Computed values

α-Zn3P2 in P42/nmc | r2SCAN | computed band gap 0.68 eV [experiment: band gap = 1.5 eV (tetragonal, direct)]
orthorhombic Cr3B4 in No. 71 | BLYP | formation energy -0.33 eV per atom [experiment: formation enthalpy = -281.2 kJ/mol, or -0.4163 eV/atom (orthorhombic, 298 K)]
spinel CdIn2S4 | r²SCAN+rVV10 | formation energy -0.82 eV per atom
L21 Ru2HfSn | B3LYP | lattice constant a 6.466 Å
NdScO3 in Pnma | HSE06+D3 | lattice constant a 5.744 Å | lattice constant b 7.932 Å | lattice constant c 5.525 Å [experiment: a = 5.777, b = 8.007, c = 5.581 Å (diffraction, on the paper's own axes)]
GaV4S8 in F-43m | r2SCAN | net magnetic moment 0.38 μB per atom [experiment: saturation moment per atom = 0.062 μB]
perovskite PrScO3 | HSE06 (remark: 4f levels left out) | computed band gap 6.11 eV [experiment: band gap = 4.74 eV]
Ga2SnGeS6 in Fdd2 | vdW-DF2 | lattice constant a 7.511 Å | lattice constant b 47.291 Å | lattice constant c 11.981 Å [experiment: a = 7.229, b = 45.366, c = 11.607 Å (298 K, diffraction, on the paper's own axes)]
rock salt CaSe | HSE06 | formation energy -2.21 eV per atom [experiment: formation enthalpy = -88 kcal/mol (298 K)]
trigonal BaCu2GeS4 in No. 152 | rev-vdW-DF2 | volume 21.7 Å³ per atom [experiment: BaCu2GeS4 (P31): volume = 21.65 Å³/atom (diffraction)]
filled skutterudite EuOs4Sb12 | r²SCAN+rVV10 | computed band gap 0.00 eV
K3NaSn3Se8 in P4/nbm | revPBE+D3 | formation energy -0.78 eV per atom
NbIr in P4/mmm | PBEsol | bulk modulus 284 GPa [experiment: bulk modulus = 301 GPa (CuAu type)]
FeAl2O4 in Fd-3m | PBE (remark: in its own antiferromagnetic order) | net magnetic moment 0.00 μB per atom
stibiocolumbite (NbSbO4), at the r2SCAN+D4 geometry | r2SCAN (remark: of the electrons alone, at long wavelengths) | refractive index 2.39 | birefringence 0.0479 [experiment: refractive index = 2.4588 (stibiocolumbite, at 589 nm, greatest principal value, natural mineral, may contain Ta)]
monoclinic K3GdF6 in No. 14 | rev-vdW-DF2 (remark: without LO-TO splitting) | highest zone-center phonon frequency 448 cm⁻¹